C12H22N4 (P-1): theory against experiment

### Volume
| source | value | notes |
|---|---|---|
| r2SCAN+rVV10 | 7.54 Å³/atom | calculated |
| lab | 8.26 Å³/atom | diffraction |